Simulation summary

Compound	Symmetry	Case	Theory	Remark	Result	measured
Sn3SbTe2	Pnma	-	r²SCAN+rVV10	-	bulk modulus K 49 GPa	-
La2Rh2Au	Cmmm	-	DFT-r2SCAN	-	formation energy -0.80 eV atom⁻¹	-
LaThH4	P4/mmm	-	DFT-r2SCAN	-	bulk modulus K 80 GPa	-
Sn5Se6	C2/m	-	DFT-r2SCAN	-	bulk modulus K 40 GPa	-
Ti2AsTe2	R-3m	-	DFT-r2SCAN	-	bulk modulus K 32 GPa	-
Zn2TiON2	Cmc21	-	DFT-r2SCAN	-	G 51 GPa; elastic modulus (E) 135 GPa	-
Cr2O(PO4)	C2/c	-	DFT-HSE06	-	maximum on-site magnetic moment 3.07 μB; magnetisation μ0M 0.00 T; energy of the lowest non-ferromagnetic order relative to the ferromagnetic state -107 meV per magnetic atom	-
tetragonal Fe3B	I-4	(310) face	DFT-r2SCAN	-	surface energy σ 2.61 J/m²	-
wolframite-type GaTaO4	P2/c	-	DFT-HSE06	-	calculated direct gap Eg^dir 5.38 eV	-
NaCuS2	Cccm	-	DFT-r2SCAN	-	calculated band gap 0.22 eV	-
ScP3O9	Cc	-	r²SCAN+rVV10	-	mean atomic volume 13.0 A^3/atom	ScP3O9 (I-43d): volume 14.24 Å³/atom (diffraction)
ScCrTeO6	P-31c	(10-12) face	DFT-r2SCAN	-	surface energy σ 1.29 J/m²	-
γ-Na2BeF4	Pnma	-	diffusion Monte Carlo on cohesion (with LDA's fixed nodes, against r²SCAN+rVV10)	-	DMC correction to the cohesive energy -0.07 eV atom⁻¹	-
Na3BiO3	I-43m	-	DFT-r2SCAN	-	bulk modulus K 45 GPa	-
Li4Sr3Si2N6	C2/m	-	DFT-HSE06	-	calculated direct gap Eg^dir 3.23 eV; calculated E_gap with SO coupling 3.21 eV	-
Sr2CoRuO6	C2/m	-	r²SCAN+U	-	G 72 GPa; elastic modulus (E) 188 GPa	-
AlTa3O9	C2/c	-	DFT-r2SCAN	-	bulk modulus K 54 GPa	-
Zr4NbTe4	I4/m	-	r²SCAN+DMFT at 600 K with a fixed double counting	-	smaller of the magnetic-ion shares of the valence and conduction band edge states in DMFT, taken as 0 when no gap exists or a wide band sets it 0.00 %	-
Ca3PCl3	Pm-3m	(100) surface	r²SCAN+rVV10	-	surface energy σ 0.49 J/m²	-
La3Zn2Ge2	Immm	NSP calculation	DFT-r2SCAN	-	density ρ 6.45 g/cc; cohesive energy 3.97 eV atom⁻¹; N(EF) 0.502 per eV per atom	-
CaCd2As2	P-3m1	-	r²SCAN+rVV10	-	mean atomic volume 23.8 A^3/atom	volume 23.99 Å³/atom (diffraction)
LiNb6Cl19	Pmma	-	HSE06, with r²SCAN's spin-orbit correction	-	calculated band-gap energy (Eg) in the PV cell 1.68 eV	-
Ag2BeSnTe4	I-4	-	r²SCAN+rVV10	-	formation energy -0.21 eV atom⁻¹	-
NaAsF6	Fm-3m	-	DFT-r2SCAN	-	net magnetic moment μ 0.00 Bohr magnetons per atom	-
CaAl2Si2-type BaCd2As2	-	-	r²SCAN+rVV10	-	mean atomic volume 27.2 A^3/atom	-
La2B4O9	P-1	(10-1) face	DFT-r2SCAN	-	ionisation energy 7.10 eV	-
Ag2CdGeTe4	I-4	(110) face	r²SCAN+rVV10	-	surface energy σ 0.50 J/m²	-
Cu2InGaTe4	I-4	-	r²SCAN+rVV10	-	formation energy -0.32 eV atom⁻¹	-
A15 Nb3Ir	-	-	DFT-r2SCAN	-	density ρ 11.46 g/cc; energy above the convex hull of competing phases -115 meV atom⁻¹; cohesive energy 7.09 eV atom⁻¹; N(EF) 0.54 per eV per atom	density 11.52 g/cm³
TbCoGa	Pnma	-	DFT-r2SCAN	4f moments left out	maximum on-site magnetic moment 1.05 μB; magnetisation μ0M 0.00 T; absolute value of the spin polarization at EF 0.00 %; energy of the lowest non-ferromagnetic order relative to the ferromagnetic state -30 meV per magnetic atom	-
BaCd	Pm-3m	-	revTPSS	-	density ρ 5.65 g/cc; N(EF) 0.70 per eV per atom	-
BiMnVO5	P-1	-	PBEsol+DMFT at 600 K, paramagnetic	-	largest equal-time local moment along one axis in DMFT 4.83 μB; maximum persistent local moment μ_loc (one Cartesian component, paramagnetic DMFT) 4.81 μB; DMFT band gap in the paramagnetic phase 2.66 eV	band gap 1.8 eV (powder, diffuse reflectance)